Simulation summary

Within HSE06, monoclinic GaScN2 in No. 8 (-2% axial strain in the [010] direction) is found to have a volume per atom of 12.4 Å³/atom.
Within HISS, orthorhombic Cu2Ba3O5 in No. 71 is found to have a computed energy gap of 0.00 eV.
Zn2SiO4 in I-42m was studied in LMBJ, where its electron band mass equals 0.47 m₀.
Within LDA, LiCu2BiS4 in I-42m is found to have an electronic DOS in a window of about ±0.2 eV centered on the Fermi energy of 0.453 states/eV per atom.
tetragonal AgNiTi2 in No. 123 was studied in PBEsol, where its orientation-averaged ρλ product equals 6.745 10⁻¹⁶ Ω m², its product of resistivity and electron mean free path in the ab plane equals 5.941 10⁻¹⁶ Ω m², its ρ0 × λ (∥ c) equals 9.248 10⁻¹⁶ Ω m², its Poisson's ratio (Voigt–Reuss–Hill average) equals 0.347, its vL (polycrystal) equals 5.253 km s⁻¹ and its shear sound speed (polycrystalline) equals 2.541 km s⁻¹.
orthorhombic Ag2Ca3 in No. 71 was studied in PBEsol, where its electronic DOS in a window of about ±0.2 eV centered on the Fermi energy equals 0.741 states/eV per atom, its Hill-averaged shear modulus GH equals 13.54 GPa, its polycrystalline Young's modulus (Hill) equals 35.87 GPa, its orientationally averaged unscreened plasma frequency equals 4.514 eV, its orientation-averaged ρλ product equals 13.97 10⁻¹⁶ Ω m² and its Poisson's ratio (Voigt–Reuss–Hill average) equals 0.324.
Measurements on unstrained InSe (P-6m2) find a band gap of 1.31 eV (4 K, near-band-edge photoluminescence peak). epsilon-InSe in No. 187 (+0.8% axial strain in the [0001] direction) was studied in HSE06+D3, where its computed minimum direct band gap equals 1.278 eV.
trigonal Ge4TeSe7 in No. 156 was studied in MACE-MPA-0 (machine-learned potential), where its volume per atom equals 24.9 Å³/atom.
Within HSE12s, tetragonal InZnSr4 in No. 123 (remark: without LO-TO splitting) is found to have a highest Γ-point phonon frequency of 113 cm⁻¹.
Within HISS, trigonal Hg3Cd2ZnTe6 in No. 156 is found to have a computed energy gap of 0.88 eV.
Within HSE06, Sr4CdHgAs4 in Cm (remark: without LO-TO splitting) is found to have a highest Γ-point phonon frequency of 180 cm⁻¹.
Within PBEsol, O3-CoNaO2 ((0001)-plane biaxial strain: +2%, cell clamped out of plane) (remark: doubtful) is found to have an average in-plane stress (tensile positive) of 7.722 GPa.
Within r2SCAN, rhombohedral CdFeBa2 in No. 160 is found to have a largest local spin magnetic moment μ_spin of 3.238 μ_B.
orthorhombic Co5IrNb2 in No. 38 was studied in HISS, where its electronic DOS in a window of about ±0.2 eV centered on the Fermi energy equals 0.306 states/eV per atom.
Within LDA, ScGaO3 in R32 is found to have a volume per atom of 10.4 Å³/atom.
rhombohedral Al2Ga2InP5 in No. 160 was studied in PBEsol, where its E_form equals -0.42 eV/atom.
rhombohedral ScY3O6 in No. 148 was studied in r2SCAN, where its volume per atom equals 14.1 Å³/atom.
Within MN15, monoclinic MgSr2BaTe4 in No. 10 is found to have a computed minimum direct band gap of 3.288 eV.
tetragonal Ga2AuTi in No. 123 was studied in PET-MAD-S 1.6 (machine-learned potential), where its volume per atom equals 15.8 Å³/atom.
Within MACE-MPA-0 (machine-learned potential), tetragonal Au2IrMg3 in No. 123 (remark: without LO-TO splitting) is found to have a highest Γ-point phonon frequency of 289 cm⁻¹.
Within r2SCAN+D4, Ca2HgZnTe4 in R3m is found to have a volume per atom of 37.1 Å³/atom.
Pd3PtAg2S6 in P-3m1 was studied in r2SCAN, where its volume per atom equals 18.6 Å³/atom.
orthorhombic NiCu2Y6Mg3 in No. 65 (under biaxial strain of -1% in the (010) plane) was studied in PBEsol (remark: without LO-TO splitting), where its highest Γ-point phonon frequency equals 227 cm⁻¹.
monoclinic SnCuLaS3 in No. 11 (under biaxial strain of +1% in the (001) plane) was studied in PBEsol, where its a equals 4.075 Å, its length of lattice vector b equals 10.88 Å, its c-axis length equals 6.535 Å, its density equals 5.027 g/cc, its ⟨dNN⟩ equals 2.465 Å and its smallest first-neighbour distance of copper equals 2.309 Å.